Compound & Space group & Theory & Remark & Result & expt. \\
\hline
trigonal Ge₁₀LiMoSe₄Te₈ & P3m1, No. 156 & r²SCAN+rVV10 & the magnetic order is undecided & site magnetic moment (max.) 2.21 Bohr magnetons; saturation magnetisation μ_0M_s 0.06 T; energy advantage of parallel spin alignment over the best alternative arrangement 0.0 meV per magnetic atom & - \\
cubic AlB₃Co₁₀ & Fm3̄m, No. 225 & DFT-r2SCAN & - & site magnetic moment (max.) 1.73 Bohr magnetons; saturation magnetisation μ_0M_s 1.06 T; spin polarization ratio at the Fermi energy (absolute value) 68 %; energy advantage of parallel spin alignment over the best alternative arrangement 65 meV per magnetic atom & - \\
GdAg16Al7B8O32 & I-4 & DFT-r2SCAN & the magnetic order is undecided & site magnetic moment (max.) 6.77 Bohr magnetons; saturation magnetisation μ_0M_s 0.11 T; energy advantage of parallel spin alignment over the best alternative arrangement 0.0 meV per magnetic atom & - \\
cubic Ir₂Sr & Fd3̄m, No. 227 & DFT-r2SCAN & - & site magnetic moment (max.) 0.26 Bohr magnetons; saturation magnetisation μ_0M_s 0.10 T; spin polarization ratio at the Fermi energy (absolute value) 2 %; energy advantage of parallel spin alignment over the best alternative arrangement 7 meV per magnetic atom & - \\
monoclinic Se₉V₂ & C2/c, No. 15 & r²SCAN+rVV10 & - & site magnetic moment (max.) 1.03 Bohr magnetons; saturation magnetisation μ_0M_s 0.00 T; energy advantage of parallel spin alignment over the best alternative arrangement -135 meV per magnetic atom & - \\
trigonal AgSe₆Ti₃ & P3̄1m, No. 162 & HSEsol & the magnetic order is undecided & site magnetic moment (max.) 0.13 Bohr magnetons; saturation magnetisation μ_0M_s 0.00 T; energy advantage of parallel spin alignment over the best alternative arrangement -1 meV per magnetic atom & - \\
hexagonal MoS₆Ta₂ & P6₃/mcm, No. 193 & DFT-r2SCAN & - & site magnetic moment (max.) 0.40 Bohr magnetons; saturation magnetisation μ_0M_s 0.00 T; spin polarization ratio at the Fermi energy (absolute value) 0.00 %; energy advantage of parallel spin alignment over the best alternative arrangement -10 meV per magnetic atom & - \\
PaSiSe & Pnma & DFT-r2SCAN & - & site magnetic moment (max.) 0.67 Bohr magnetons; saturation magnetisation μ_0M_s 0.00 T; energy advantage of parallel spin alignment over the best alternative arrangement -16 meV per magnetic atom & - \\
orthorhombic FeLiO₄V & Imma, No. 74 & r²SCAN+U & - & site magnetic moment (max.) 3.76 Bohr magnetons; saturation magnetisation μ_0M_s 0.00 T; energy advantage of parallel spin alignment over the best alternative arrangement -54.8 meV per magnetic atom & - \\
orthorhombic Mn₂N₃Sn & Cmc2₁, No. 36 & DFT-r2SCAN & - & site magnetic moment (max.) 3.47 Bohr magnetons; saturation magnetisation μ_0M_s 0.00 T; energy advantage of parallel spin alignment over the best alternative arrangement -89 meV per magnetic atom & - \\
orthorhombic lithium superoxide & - & r²SCANh & - & site magnetic moment (max.) 0.29 Bohr magnetons; saturation magnetisation μ_0M_s 0.00 T; energy advantage of parallel spin alignment over the best alternative arrangement -36 meV per magnetic atom & - \\
trigonal Ac₃Al₂FeO₉ & P3̄m1, No. 164 & DFT-HSE06 & - & site magnetic moment (max.) 4.02 Bohr magnetons; saturation magnetisation μ_0M_s 0.00 T; energy advantage of parallel spin alignment over the best alternative arrangement -7 meV per magnetic atom & - \\
Ba2TaVO6 & I4/mmm & PBE0 & - & site magnetic moment (max.) 1.52 Bohr magnetons; saturation magnetisation μ_0M_s 0.00 T; energy advantage of parallel spin alignment over the best alternative arrangement -21 meV per magnetic atom & - \\
orthorhombic B₄FeLa & Pbam, No. 55 & DFT-r2SCAN & the magnetic order is undecided & site magnetic moment (max.) 2.32 Bohr magnetons; saturation magnetisation μ_0M_s 0.00 T; spin polarization ratio at the Fermi energy (absolute value) 0.00 %; energy advantage of parallel spin alignment over the best alternative arrangement -3 meV per magnetic atom & - \\
cubic titanium(II) oxide & Pm3̄m, No. 221 & DFT-r2SCAN & - & site magnetic moment (max.) 0.23 Bohr magnetons; saturation magnetisation μ_0M_s 0.21 T; spin polarization ratio at the Fermi energy (absolute value) 14 %; energy advantage of parallel spin alignment over the best alternative arrangement 7 meV per magnetic atom & - \\
monoclinic NiP₂S₆Zn & P2/m, No. 10 & r²SCAN+rVV10 & - & site magnetic moment (max.) 1.41 Bohr magnetons; saturation magnetisation μ_0M_s 0.00 T; energy advantage of parallel spin alignment over the best alternative arrangement -59 meV per magnetic atom & - \\
orthorhombic CuO₆W₂ & Immm, No. 71 & r²SCAN+U & - & site magnetic moment (max.) 0.34 Bohr magnetons; saturation magnetisation μ_0M_s 0.11 T; spin polarization ratio at the Fermi energy (absolute value) 88 %; energy advantage of parallel spin alignment over the best alternative arrangement 5 meV per magnetic atom & - \\
cubic Ce₄Sn₃ & I4̄3d, No. 220 & r²SCAN+rVV10 & the magnetic order is undecided & site magnetic moment (max.) 1.07 Bohr magnetons; saturation magnetisation μ_0M_s 0.00 T; spin polarization ratio at the Fermi energy (absolute value) 0.00 %; energy advantage of parallel spin alignment over the best alternative arrangement -7 meV per magnetic atom & - \\
triclinic O₄₀Sn₄Ti₁₅W & P1̄, No. 2 & DFT-r2SCAN & the magnetic order is undecided & site magnetic moment (max.) 0.46 Bohr magnetons; saturation magnetisation μ_0M_s 0.03 T; spin polarization ratio at the Fermi energy (absolute value) 32 % & - \\
monoclinic CrO₃₆Ti₁₇ & Cm, No. 8 & r²SCAN+U & the magnetic order is undecided & site magnetic moment (max.) 1.64 Bohr magnetons; saturation magnetisation μ_0M_s 0.04 T; energy advantage of parallel spin alignment over the best alternative arrangement 0.0 meV per magnetic atom & - \\
Tc4CoIr3 & Amm2 & DFT-r2SCAN & - & site magnetic moment (max.) 1.28 Bohr magnetons; saturation magnetisation μ_0M_s 0.00 T; spin polarization ratio at the Fermi energy (absolute value) 0.00 %; energy advantage of parallel spin alignment over the best alternative arrangement -37 meV per magnetic atom & - \\
trigonal Mn₂O₆Pb & P3̄1m, No. 162 & r²SCAN+rVV10 & - & site magnetic moment (max.) 2.40 Bohr magnetons; saturation magnetisation μ_0M_s 0.00 T; energy advantage of parallel spin alignment over the best alternative arrangement -14 meV per magnetic atom & - \\
tetragonal nickel(II) antimonate & P4₂/mnm, No. 136 & DFT-HSE06 & - & site magnetic moment (max.) 1.73 Bohr magnetons; saturation magnetisation μ_0M_s 0.00 T; energy advantage of parallel spin alignment over the best alternative arrangement -5 meV per magnetic atom & ordered moment 1.6 μB (for Ni, 1.5 K, neutron powder diffraction) \\
Gd2RuO6 & P212121 & DFT-r2SCAN & - & site magnetic moment (max.) 6.86 Bohr magnetons; saturation magnetisation μ_0M_s 1.56 T; energy advantage of parallel spin alignment over the best alternative arrangement 1 meV per magnetic atom & - \\
tetragonal copper monoxide & P4₂/mmc, No. 131 & DFT-r2SCAN & - & site magnetic moment (max.) 0.58 Bohr magnetons; saturation magnetisation μ_0M_s 0.00 T; energy advantage of parallel spin alignment over the best alternative arrangement -39 meV per magnetic atom & CuO (C2/c): ordered moment 0.65 μB (for Cu) \\
cubic NaO₁₂Sr₃Ti₄ & Im3̄m, No. 229 & DFT-r2SCAN & the magnetic order is undecided & site magnetic moment (max.) 0.09 Bohr magnetons; saturation magnetisation μ_0M_s 0.05 T; spin polarization ratio at the Fermi energy (absolute value) 58 %; energy advantage of parallel spin alignment over the best alternative arrangement 1 meV per magnetic atom & - \\
MnCoPt2 & P2/m & DFT-r2SCAN & - & site magnetic moment (max.) 3.94 Bohr magnetons; saturation magnetisation μ_0M_s 0.00 T; spin polarization ratio at the Fermi energy (absolute value) 0.00 %; energy advantage of parallel spin alignment over the best alternative arrangement -79 meV per magnetic atom & - \\
monoclinic As₂Cu₂Pa & C2/m, No. 12 & r²SCAN+rVV10 & - & site magnetic moment (max.) 0.79 Bohr magnetons; saturation magnetisation μ_0M_s 0.12 T; spin polarization ratio at the Fermi energy (absolute value) 90 %; energy advantage of parallel spin alignment over the best alternative arrangement 7 meV per magnetic atom & - \\
trigonal CdNaNi₆Sr₄ & P3̄m1, No. 164 & r²SCAN+rVV10 & the magnetic order is undecided & site magnetic moment (max.) 0.47 Bohr magnetons; saturation magnetisation μ_0M_s 0.08 T; spin polarization ratio at the Fermi energy (absolute value) 25 %; energy advantage of parallel spin alignment over the best alternative arrangement -0.1 meV per magnetic atom & - \\
Ge7V3O20 & Cmmm & r²SCAN+U & the magnetic order is undecided & site magnetic moment (max.) 0.83 Bohr magnetons; saturation magnetisation μ_0M_s 0.12 T; energy advantage of parallel spin alignment over the best alternative arrangement 0.0 meV per magnetic atom & - \\
Ag(BF4)F2 & C2/m & r²SCAN+rVV10 & - & site magnetic moment (max.) 0.64 Bohr magnetons; saturation magnetisation μ_0M_s 0.00 T; energy advantage of parallel spin alignment over the best alternative arrangement -79 meV per magnetic atom & - \\
monoclinic CoHPO₃·H₂O & Pc, No. 7 & r²SCAN+U+rVV10 & - & site magnetic moment (max.) 2.62 Bohr magnetons; saturation magnetisation μ_0M_s 0.00 T; energy advantage of parallel spin alignment over the best alternative arrangement -3 meV per magnetic atom & - \\